DFT results

rhombohedral AuGaO2 (R-3m, No. 166) by r2SCAN -> volume 12.0 Å3/atom
triclinic Ba35ZnO36 (P1, No. 1) by r2SCAN0 -> volume 20.2 Å3/atom
tetragonal BaTi2As2O (P4/mmm, No. 123) by r2SCAN -> bulk elastic modulus 81 GPa
PbS (P4/ncc) by r2SCAN+rVV10 -> total magnetic moment per atom 0.00 μB/atom
Ba3(PO4)2 (R-3m) by r2SCAN -> ε∞ (r2SCAN) 3.11
tetragonal ZrMoN (P4/nmm, No. 129) by r2SCAN+rVV10 -> volume 13.4 Å3/atom
monoclinic LiCu3AlSbO6 (C2/c, No. 15), (1 3 -2) facet by r2SCAN -> surface energy 1.01 J/m²
triclinic MnGa2 (P-1, No. 2), (2 1 0) facet by r2SCAN -> surface energy 0.94 J/m²
monoclinic Be10Se11 (C2/m, No. 12) by r2SCAN+rVV10 -> volume 17.8 Å3/atom
monoclinic CsSc16Hf6Te36 (P2/m, No. 10) by r2SCAN+rVV10 -> formation energy -1.29 eV atom⁻¹
Be3TaN3 (P63/mmc) by r2SCAN -> calculated density 7.48 g/cm3, energy above the convex hull of competing phases 36 meV per atom, energy of cohesion 6.04 eV atom⁻¹
ZrSiO4 (I41/amd) by r2SCAN -> theoretical Eg (direct) 5.46 eV
trigonal CsY12Bi9Te6 (P-31m, No. 162) by r2SCAN+rVV10 -> weighted surface energy γ̄ (Wulff shape) 0.32 J/m², relative area of the most exposed facet family in the Wulff construction 60 %, equilibrium crystal shape (ECS) flatness 3.54, elongation ratio of the Wulff shape 1, sphericity Ψ of the equilibrium particle shape 0.68, energy of formation for a particle 5 nanometres in size -1.130 eV atom⁻¹
rhombohedral Lu15Co19Ni14 (R3m, No. 160), neutral nickel vacancy by r2SCAN -> change in total supercell magnetisation on introducing a vacancy -0.26 μ_B
cubic ordered Sr0.75Ca0.25O (Pm-3m, No. 221) by HSE06 -> theoretical band gap Eg 4.86 eV
tetragonal Hg3Cd2Be5Te10 (I-42d, No. 122) by r2SCAN+rVV10 -> bulk elastic modulus 51 GPa
monoclinic Li12Sn4H (Pm, No. 6), treated as non-magnetic by r2SCAN -> calculated density 3.21 g/cm3, energy of cohesion 2.39 eV atom⁻¹, electronic density of states at the Fermi level N(EF) 0.287 per eV per atom
alpha-K3NiO2, (0 0 1) facet by RPBE (remark: relaxed again into space group P4_2/mnm, with a volume 14% larger than its try's) -> CO adsorption energy (RPBE) -1.82 eV
cubic Cd3BeO4 (P-43n, No. 218) by r2SCAN -> total magnetic moment per atom 0.00 μB/atom
monoclinic KBa4GaAs2Te3 (P21/c, No. 14), (1 0 2) facet by r2SCAN+rVV10 -> ionization potential 3.45 eV
rhombohedral LaMoN3 (R3c, No. 161) by r2SCAN -> formation energy -1.10 eV atom⁻¹
rhombohedral LiAl2V3O8 (R-3m, No. 166) by r2SCAN -> total magnetic moment per atom 0.00 μB/atom
rhombohedral PbBiAlTiO6 (R3m, No. 160) by HSE06 -> theoretical band gap Eg 3.84 eV
orthorhombic copper(I) tetrabromoaluminate (Pnma, No. 62) by HISS -> theoretical HISS band gap 4.69 eV, theoretical HISS minimum direct gap minus fundamental gap 0.00 eV; vs expt.: CuAlBr4 (P-42c): optical gap 4.39 eV (powder, diffuse reflectance onset)
tetragonal ordered CdTe0.5Se0.5 (P-4m2, No. 115), (1 1 2) facet by r2SCAN+rVV10 -> surface energy 0.40 J/m²
orthorhombic Ba2PdH4 (Pnma, No. 62) by r2SCAN+rVV10 -> bulk elastic modulus 43 GPa
LaNdO3 (P3m1), ion: O, by: vacancy, directions: 3 by a learned potential (on structures that it relaxed and DFT didn't) -> MLIP migration energy for three-dimensional vacancy-mediated O diffusion 1.00 eV
orthorhombic PdInSn (Cmce, No. 64), (1 0 1) facet by r2SCAN -> surface energy 0.85 J/m²
NaNbO2 (P63/mmc) by a fit to the RPA's screening (on r2SCAN's bands) -> screening wavenumber 1.39 Å⁻¹
orthorhombic zinc tin phosphide (Pmc21, No. 26), neutral zinc vacancy by r2SCAN -> change in total supercell magnetisation on introducing a vacancy 0.00 μ_B
tetragonal PtCu2Zn (P4/mmm, No. 123), (1 1 1) facet by r2SCAN+rVV10 -> surface energy 1.83 J/m²
monoclinic MgIn2SiO4 (Cm, No. 8) by r2SCAN -> theoretical band gap Eg 1.31 eV